Computed values

formula & space group & functional & remark & ΔH$_f$ [eV per atom] & experiment \\
\hline
K$_2$TeAt$_6$ & I4/m & DFT-PBEsol & - & -0.80 & - \\
V3GeN2 & P63/mmc & MACE-MPA-0 (machine-learned potential) & - & -0.84 & - \\
Pb$_2$CN$_2$Cl$_2$ & C2/m & DFT-PBEsol & - & -0.52 & - \\
CoNi2InSb & P3m1 & DFT-PBEsol & - & -0.05 & - \\
HfZr3O8 & P1 & DFT-r2SCAN & - & -3.82 & - \\
AuS$_2$TaO$_7$ & Cmcm & r2SCAN+D3(BJ) & - & -1.54 & - \\
Dy$_4$SnSiS$_2$ & I$\bar{4}$m2 & DFT-PBEsol & - & -1.36 & - \\
Al$_2$SiO$_5$ & Cmcm & DFT (LDA) & - & -3.30 & Al2SiO5 (sillimanite, Pnma): formation enthalpy = -2587.8 kJ/mol, or -3.3525 eV/atom (298 K) \\
BaAu & Pnma & SevenNet-l3i5 (machine-learned potential) & - & -0.75 & - \\
PuZn$_2$ & P6/mmm & rev-vdW-DF2 & doubtful: it includes the strain energy of another functional's geometry & -0.31 & - \\
SrCaRu$_2$O$_6$ & C2/m & DFT-HSE06 & - & -1.74 & - \\
MgSnBi2 & P4/mmm & DFT (LDA) & - & -0.03 & - \\
Nb$_2$CuAl$_3$ & R$\bar{3}$m & DFT-r2SCAN & - & -0.49 & - \\
Ag$_3$InSe$_2$ & R32 & DFT-HSE06 & doubtful: it includes the strain energy of another functional's geometry & -0.10 & - \\
AuCd$_2$AlTe$_4$ & I$\bar{4}$2m & DFT-PBEsol & - & -0.30 & - \\
CoAg$_2$AuIn$_2$ & P3m1 & PET-OMat-S (machine-learned potential) & - & 0.08 & - \\
ZrTiAs$_2$Se$_2$ & C2/m & PET-OMAD-S (machine-learned potential) & - & -1.02 & - \\
V$_3$IrRh & Cmmm & DFT-r2SCAN & - & -0.33 & - \\
TiNbSe4 & C2/m & BEEF-vdW & doubtful: it includes the strain energy of another functional's geometry & -0.67 & - \\
CaSnO$_3$ & I4/mcm & DFT-r2SCAN & - & -2.47 & - \\
AmCl$_3$ & P6$_3$/m & DFT-PBEsol & - & -2.07 & formation enthalpy = -978 kJ/mol (solution calorimetry) \\
Sc$_2$SiSe & Cmcm & DFT-PBEsol & - & -1.32 & - \\
NbAu$_2$ & Fd$\bar{3}$m & revTPSS & doubtful: it includes the strain energy of another functional's geometry & 0.30 & - \\
Sc$_3$Co$_4$Zn & R$\bar{3}$m & PET-OMat-S (machine-learned potential) & - & -0.27 & - \\
Pb$_3$Sn$_2$CdS$_6$ & C2/m & PET-OMAD-S (machine-learned potential) & - & -0.51 & - \\
Mg$_2$Hg$_2$S$_3$Te & R3m & PET-OMat-S (machine-learned potential) & - & -0.61 & - \\
Be$_2$Ge$_2$P$_3$As & C2 & DFT-PBEsol & - & -0.24 & - \\
AgAu$_2$CuIn$_2$ & P3m1 & RPA@r2SCAN & - & -0.05 & - \\
BaAg$_2$SiS$_3$Se & Cmm2 & DFT-PBEsol & - & -0.89 & - \\
Hf$_3$Nb$_2$N$_5$ & C2/m & rev-vdW-DF2 & doubtful: it includes the strain energy of another functional's geometry & -1.67 & - \\
Zr$_4$P$_3$O & Cmmm & SevenNet-l3i5 (machine-learned potential) & - & -1.56 & - \\
ZnCu2Al2S6 & P1 & DFT-PBEsol & - & -0.66 & - \\